Calculated properties

LDA predicts that Cu$_{4}$InGa$_{3}$O$_{8}$ (space group C2/m) (+1.6% (001) biaxial strain) has an E$_{strained}$ − E$_{unstrained}$ of 4.806 meV per atom and an average in-plane normal stress (+ tensile, − compressive) of 4.276 GPa.
PET-OMat-S (machine-learned potential) gives WC$_{2}$ (space group P6$_{2}$22) an atomic volume of 8.9 Å³ per atom.
PBEsol+SOC predicts that an ultrathin sheet of ordered WS$_{1.5}$Se$_{0.5}$ (at the lattice parameters of Ti$_{2}$S$_{3}$Se) (remark: doubtful) has a CBM depth below vacuum of 4.33 eV.
In experiments on unstrained SiO2 (P3121), the volume is 12.56 Å³/atom (diffraction). non-SCC DFTB (tight binding) predicts that low quartz (silica) (uniaxial [0001] strain of +1%) has an atomic volume of 12.4 Å³ per atom.
optB88-vdW predicts that PdSb2 (space group Pa-3) has a density of states within about 0.4 eV of the Fermi energy of 0.395 states/eV per atom.
When Y2Ge2O7 (P43212) is measured, the volume is 13.01 Å³/atom (295 K, diffraction). PET-MAD-S 1.6 (machine-learned potential) gives pyrochlore Y2Ge2O7 (space group Fd-3m) an atomic volume of 11.1 Å³ per atom.
PBE+D3(BJ) predicts that In3GaSe3S (space group P3m1) (-2% biaxial strain in the (0001) plane) has an atomic volume of 26.5 Å³ per atom.
PBE+D4 predicts that Cd$_{3}$ZnTe$_{2}$Se$_{2}$ (space group Pm) has a m$_{h}$* (harmonic average over directions) of 0.158 m₀.